Calculated properties

Experimentally, AlAs (cubic, F-43m) at ambient pressure has a smallest direct gap of 2.95 eV. PBE+D4 predicts that aluminum arsenide (pressure: 6 GPa) has a calculated smallest direct gap of 2.588 eV.
PET-OMAD-S+D3(BJ) (machine-learned potential) gives ordered In$_{0.75}$Ga$_{0.25}$Se$_{0.75}$S$_{0.25}$ [P3m1, No. 156] a shear modulus (Hill average) of 17.40 GPa, a Young's modulus (Hill average) of 44.94 GPa, an elastic constant C11 of 74.93 GPa, an elastic constant C12 of 27.38 GPa, an elastic constant C13 of 17.55 GPa and an elastic constant C33 of 54.40 GPa.
GGA-PBE gives PtRu$_{2}$ [P$\bar{3}$m1, No. 164] a density of states within about 0.2 eV of the Fermi level of 1.096 states/eV per atom.
GGA-PBEsol predicts that Zr$_{2}$CoNaF$_{11}$ [C2/m, No. 12] ([010] axis strained uniaxially by +1%) (remark: doubtful) has a calculated band gap of 0.00 eV.
GGA-PBEsol gives Ag$_{3}$Co$_{3}$Fe$_{2}$ [P4mm, No. 99] ([001] axis strained uniaxially by +0.75%) a calculated band gap of 0.00 eV.
MACE-MPA-0 (machine-learned potential) gives PtTa$_{3}$Si$_{4}$ [Pm, No. 6] (remark: doubtful: it relaxed to a cell whose proportions differ from the given one's by over 8%) a volume of 15.3 Å³ per atom.
Measurements on HgK4P2 (R-3m) find a = 5.671, c = 26.977 Å (diffraction). GGA-PBEsol gives HgK$_{4}$P$_{2}$ [R$\bar{3}$m, No. 166] a lattice constant a of 5.609 Å, a lattice constant c of 26.90 Å, a density of 2.848 g/cm³ and a mean distance to the nearest neighbour of 2.892 Å.
rev-vdW-DF2 gives Ni2OSBr2 [Pmm2] (at 4.5 GPa) a density of states within about 0.2 eV of the Fermi level of 0.487 states/eV per atom, a spin polarisation near the Fermi level of 18.90 % and a largest spin moment on one atom of 0.344 μB.
HSE gives LiMnPO4 [Pnma] a calculated band gap of 4.79 eV.
Experimentally, CaS (Fm-3m) has a volume of 23.03 Å³/atom (diffraction). PET-OMat-S (machine-learned potential) predicts that rocksalt calcium sulfide has a volume of 23.4 Å³ per atom.
GGA-PBEsol gives SnCs$_{2}$PCl [P$\bar{6}$m2, No. 187] a formation energy of -0.76 eV per atom.
GLLB-SC predicts that rubidium iodide [Fm$\bar{3}$m, No. 225] (keeping the KI lattice) has a hole mass (harmonic mean over directions) of 1.111 m_e.
r2SCANh gives GeSi2O6 [C222] (at 3 GPa) a calculated smallest direct gap of 6.078 eV.
r²SCAN gives Ru$_{2}$PbCaO$_{6}$ [P4/mmm, No. 123] a magnetic moment of 0.42 μB per atom.
LDA gives Hf4CO3 [Pmmm] (on the lattice of Hf4CN3) a density of states within about 0.2 eV of the Fermi level of 0.422 states/eV per atom.
LDA predicts that NbTaTiC$_{3}$ [I4mm, No. 107] has a density of states within about 0.2 eV of the Fermi level of 0.320 states/eV per atom.